compound & symmetry & system & method & result & measured \\
\hline
Ca₅As₃ & P6₃/mcm & - & GAM & density of states within about 0.4 eV of the Fermi level 0.280 states/eV per atom & - \\
ordered In₀.₆Ga₀.₄Sb & Cm & neutral interstitial Ga, vs. pure elements, 30 atoms/cell & r2SCAN & formation energy 1.78 eV & - \\
(1 0 0) BaGaAlTe₄ surface & P4/nbm & 4.2 Å thick & r2SCAN+D4 & electron affinity 3.30 eV & - \\
Sr₄SbAsBr₂ & I-4m2 & - & PBEsol & shear modulus (Hill average) 18.48 GPa; Young's modulus (Hill average) 45.78 GPa; highest zone-centre vibration of the computed cell 166.1 cm⁻¹; energy of mixing from Sr2SbBr and Sr2AsBr in the I41/amd structure 7.070 meV/atom; Poisson's ratio (Hill average) 0.239; longitudinal speed of sound in a polycrystal 3.499 km/s & - \\
AlBN2 & P-4m2 & - & PBEsol & theoretical widest gap near the Fermi level 2.448 eV; theoretical gap between filled and empty levels 2.448 eV & - \\
(1 0 0) GdPtSi surface & I4₁md & 8.2 Å thick & HSE06 & density of states within about 0.2 eV of the Fermi level 0.501 states/eV per atom; spin polarisation near the Fermi level 8.95 %; largest spin moment on one atom 7.162 μB & - \\
InGeTe₃ & R-3 & 2D sheet, thickness of 2 layers & HSE06+D3 & mean distance to the nearest neighbour 2.625 Å; height between the outermost atoms 11.09 Å; mean spacing of the layers 7.293 Å & - \\
powellite (calcium molybdate) & - & - & r2SCAN & volume 13.0 Å³ per atom & volume 12.99 Å³/atom (298 K, diffraction) \\